| Crystal | Space group | Case | Theory | Remark | Result | experimental value |
|---|---|---|---|---|---|---|
| pyrochlore Sn2Gd2O7 | - | - | DFT (r2SCAN) | - | net magnetic moment 0.00 μB per atom | - |
| Tc2Ge | I4/mmm | - | DFT (r2SCAN) | - | bulk modulus 267 GPa | - |
| TiBi12O20 | I23 | - | r2SCAN+rVV10 | - | volume 15.8 Å³ per atom | volume 16.09 Å³/atom (293 K, diffraction) |
| Zn4CsAs3 | P4/mmm | (001)-oriented surface | DFT (r2SCAN) | may be polar | surface energy 0.62 J/m² | - |